trigonal Cs3RbK2Sb2 (space group P3m1, trigonal) by HSE => formation enthalpy -0.4 eV/atom
C15 ZrCo2 by MACE-MPA-0 (machine-learned potential) => formation enthalpy -0.3 eV/atom; vs experiment: formation enthalpy = -107 kJ/mol (298 K, direct synthesis calorimetry)
HfTiRhAu3 (space group P4mm) by SevenNet-l3i5 (machine-learned potential) => formation enthalpy -0.6 eV/atom
SrCaRh2O6 (space group C2/m) by HSE => formation enthalpy -1.7 eV/atom
monoclinic Co3Ni4 (space group C2/m, monoclinic) by PET-OMat-S (machine-learned potential) => formation enthalpy 0.0 eV/atom
rhombohedral K2ScTlCl6 (space group R3, rhombohedral), R3 ordering, 20% unlike pairs by PET-OMat-S (machine-learned potential) => formation enthalpy -2.0 eV/atom
trigonal Hf4ZrS9Te (space group P3m1, trigonal) by optB88-vdW (remark: doubtful: it includes the strain energy of another functional's geometry) => formation enthalpy -1.7 eV/atom
Hf2VS2Se4 (space group Cm) by rev-vdW-DF2 => formation enthalpy -1.2 eV/atom